Computed values

formula, space group, theory, theoretical density [g/cm³], average nearest-neighbor distance ⟨dNN⟩ [Å], a [Å], unit cell dimension c [Å], average of the 6 shortest interatomic distances from the Rb site [Å], experiment
RbScS₂, "R3̄m, No. 166", PBEsol, 3.438, 2.754, 3.807, 22.46, 3.226, "a = 3.83, c = 22.656 Å (293 K, diffraction)"